Task: estimate the r²SCAN result for AuGd₃In₃Pt₂ (P6̄2m).
Answer: E_f -0.99 eV per atom

Task: estimate the PET-OMat-S (machine-learned potential) result for Ti₅W₄ (P3̄m1).
Answer: E_f 0.04 eV per atom

Task: estimate the GGA-PBEsol result for ordered Sn₀.₁₂₅Ge₀.₅₆₂₅Si₀.₃₁₂₅ (R3m).
Answer: E_f 0.06 eV per atom

Q: What does HSE give for CaLaFe4Ge4 (P4/mmm)?
A: The E_f is -0.39 eV per atom.

Task: estimate the PET-OMat-S (machine-learned potential) result for Al₅IrTi₄ (P4/mmm).
Answer: E_f -0.51 eV per atom

Q: What does HSE give for CsBrF2 (R-3m)?
A: The E_f is -1.84 eV per atom.

Task: estimate the OFR2 result for CoInSb (F4̄3m).
Answer: E_f -0.06 eV per atom

Task: estimate the SevenNet-l3i5 (machine-learned potential) result for ZrPt5Ag2 (I4/mmm).
Answer: E_f -0.52 eV per atom

Task: estimate the LDA result for HfVS4 (P-3m1).
Answer: E_f -1.29 eV per atom

Q: What does GGA-PBEsol give for ordered Ta₀.₅Nb₀.₅Ir₃ (P6̄m2)?
A: The E_f is -0.65 eV per atom.

Task: estimate the GGA-PBEsol result for pseudobrookite-type MgO₅Ti₂.
Answer: E_f -3.11 eV per atom
In experiments on MgO5Ti2 (Cmcm), the formation enthalpy is -2508 kJ/mol (powder, 298 K, quoted from thermochemical tables).

Task: estimate the r²SCAN result for ordered In₂.₅Ga₀.₅Se₄ (I4̄).
Answer: E_f -0.59 eV per atom

Q: What does SevenNet-0 (machine-learned potential) give for MgMn₂SeTe₂ (Immm) (remark: not the ground state)?
A: The E_f is -0.41 eV per atom.

Q: What does r²SCAN give for PbAg2SnS4 (Imma)?
A: The E_f is -0.34 eV per atom.

Q: What does HSE give for K7Au5Sb4O16 (P2) (remark: doubtful: it includes the strain energy of another functional's geometry)?
A: The E_f is -1.12 eV per atom.

Q: What does LDA give for Fe2PdNi5 (Pmmm) (remark: doubtful: it includes the strain energy of another functional's geometry)?
A: The E_f is -0.03 eV per atom.

Q: What does GGA-PBEsol give for Sr2WAgO6 (C2/m)?
A: The E_f is -2.19 eV per atom.

Task: estimate the r²SCAN+rVV10 result for Co₂S (Cmcm) (remark: doubtful: it includes the strain energy of another functional's geometry).
Answer: E_f -0.11 eV per atom

Task: estimate the r²SCAN result for C₄CoLi₃ (Immm).
Answer: E_f 0.10 eV per atom

Task: estimate the rev-vdW-DF2 result for Se₆VW₂ (Cm).
Answer: E_f -0.59 eV per atom

Task: estimate the GGA-PBEsol result for ordered Sr₀.₅Ba₀.₅HfO₃ (P4/mmm).
Answer: E_f -3.50 eV per atom

Q: What does HSE give for CoMnV₆ (Cmmm) (Cmmm-ordered) (remark: doubtful: it includes the strain energy of another functional's geometry)?
A: The E_f is 0.13 eV per atom.

Task: estimate the PET-OMAD-S (machine-learned potential) result for ordered Mg₀.₅Zn₀.₅S (Cc).
Answer: E_f -1.11 eV per atom

Task: estimate the HSE result for Lu₃O (P6₃/mcm).
Answer: E_f -1.42 eV per atom